Simulation summary

[PBE] Ta3VO8 [P2/m], +1% biaxial strain in the (001) plane: lattice constant a = 4.882 Å, lattice constant b = 3.030 Å, lattice constant c = 9.590 Å, density = 8.449 g/cm³, mean distance to the nearest neighbour = 1.994 Å, shortest distance from Ta to its first shell of neighbours = 1.908 Å
[PBE] ordered PbSnSe₀.₅S₀.₅Te [Pm], biaxially strained by -0.5% in the (001) plane: lattice constant a = 7.631 Å, lattice constant b = 4.402 Å, lattice constant c = 7.774 Å, density = 6.849 g/cm³, mean distance to the nearest neighbour = 3.017 Å, shortest distance from Pb to its first shell of neighbours = 2.898 Å
[PBEsol] Co3Ni3Cd2N2 [Pmmm], +4.5% uniaxial strain along [100]: lattice constant a = 3.899 Å, lattice constant b = 3.748 Å, lattice constant c = 7.601 Å, density = 9.056 g/cm³, mean distance to the nearest neighbour = 2.052 Å, shortest distance from N to its first shell of neighbours = 1.874 Å
[PBEsol] SrAl2HfO6 [R32], at 4.5 GPa: lattice constant a = 5.218 Å, lattice constant c = 12.60 Å, density = 6.975 g/cm³, mean distance to the nearest neighbour = 1.939 Å, shortest distance from O to its first shell of neighbours = 1.841 Å, longest distance from O to its first shell of neighbours = 2.047 Å
[PBE+D3(BJ)] Mo₃VS₇Se [Cm], at a pressure of 6 GPa: lattice constant a = 23.40 Å, lattice constant b = 3.112 Å, lattice constant c = 5.391 Å, density = 5.582 g/cm³, mean distance to the nearest neighbour = 2.361 Å, shortest distance from Se to its first shell of neighbours = 2.437 Å
[PBE] CdHgO2 [P4/mmm]: lattice constant a = 3.437 Å, lattice constant c = 4.831 Å, density = 10.04 g/cm³, mean distance to the nearest neighbour = 2.415 Å, shortest distance from O to its first shell of neighbours = 2.415 Å, longest distance from O to its first shell of neighbours = 2.430 Å
[PBE+D3(BJ)] ordered W₀.₅Mo₀.₅S₂ [P6̄m2], biaxially strained by +2% in the (0001) plane: lattice constant a = 3.214 Å, lattice constant c = 12.02 Å, density = 6.302 g/cm³, mean distance to the nearest neighbour = 2.417 Å, shortest distance from Mo to its first shell of neighbours = 2.414 Å, longest distance from Mo to its first shell of neighbours = 2.414 Å
[PBE] molybdenum sesquisulfide (Mo₂S₃) [P2₁/m], biaxially strained by -2.4% in the (100) plane: lattice constant a = 6.243 Å, lattice constant b = 3.129 Å, lattice constant c = 8.461 Å, density = 5.922 g/cm³, mean distance to the nearest neighbour = 2.385 Å, shortest distance from Mo to its first shell of neighbours = 2.336 Å [experiment: unstrained Mo2S3 (P21/m): density = 5.806 g/cm³ (x-ray)]
[PBE] Sr₃CrN₃ [P6₃/m], at a pressure of 5 GPa: lattice constant a = 7.581 Å, lattice constant c = 5.171 Å, density = 4.606 g/cm³, mean distance to the nearest neighbour = 2.111 Å, shortest distance from Sr to its first shell of neighbours = 2.634 Å, longest distance from Sr to its first shell of neighbours = 3.126 Å [experiment: Sr3CrN3 (P63/m) at ambient pressure: a = 7.724, c = 5.249 Å (single crystal, single-crystal X-ray diffraction)]
[rev-vdW-DF2] CrSSe [P3m1]: lattice constant a = 3.382 Å, lattice constant c = 5.563 Å, density = 4.913 g/cm³, mean distance to the nearest neighbour = 2.378 Å, shortest distance from Se to its first shell of neighbours = 2.503 Å, longest distance from Se to its first shell of neighbours = 2.503 Å
[PBEsol] alpha-cristobalite silica [P4₁2₁2], at a pressure of 6 GPa: lattice constant a = 4.681 Å, lattice constant c = 6.301 Å, density = 2.890 g/cm³, mean distance to the nearest neighbour = 1.618 Å, shortest distance from Si to its first shell of neighbours = 1.618 Å, longest distance from Si to its first shell of neighbours = 1.623 Å [experiment: SiO2 (low cristobalite, P41212) at ambient pressure: density = 2.3 g/cm³ (296 K); SiO2 (α-cristobalite, P41212) at ambient pressure: a = 4.978, c = 6.948 Å]
[PBE] Ni₂AlO₄ [Fd3̄m]: lattice constant a = 8.167 Å, density = 5.080 g/cm³, mean distance to the nearest neighbour = 1.873 Å
[PBE] Dy₂RhCoZn₂ [Pnma]: lattice constant a = 7.070 Å, lattice constant b = 3.893 Å, lattice constant c = 15.87 Å
[PBEsol] Sn₂NbTiO₆ [I4mm]: lattice constant a = 5.591 Å, lattice constant c = 8.258 Å, density = 6.100 g/cm³, mean distance to the nearest neighbour = 2.004 Å, shortest distance from O to its first shell of neighbours = 1.788 Å, longest distance from O to its first shell of neighbours = 2.027 Å
[rev-vdW-DF2] ordered W₀.₅Mo₀.₅Te₂ [P6̄m2], at a pressure of 1.5 GPa: lattice constant a = 3.510 Å, lattice constant c = 13.79 Å, density = 8.916 g/cm³, mean distance to the nearest neighbour = 2.726 Å, shortest distance from W to its first shell of neighbours = 2.729 Å, longest distance from W to its first shell of neighbours = 2.729 Å
[PBE] TiTaNbCo₉ [P4mm], biaxially strained by -2% in the (001) plane: lattice constant a = 3.542 Å, lattice constant c = 11.04 Å, density = 10.22 g/cm³, mean distance to the nearest neighbour = 2.505 Å, shortest distance from Co to its first shell of neighbours = 2.505 Å, longest distance from Co to its first shell of neighbours = 2.578 Å